Sn2PtCuSr [I-4m2, tetragonal] (with the lattice vectors of SrCuPtGe2) was studied in HSE06, where its theoretical band gap equals 0.00 eV.
β-CuPd ((111) in-plane biaxial strain of -0.5%) was studied in PBEsol, where its theoretical band gap equals 0.00 eV. Experiment gives unstrained CuPd (Pm-3m) a band gap of 0 eV (metallic, no gap).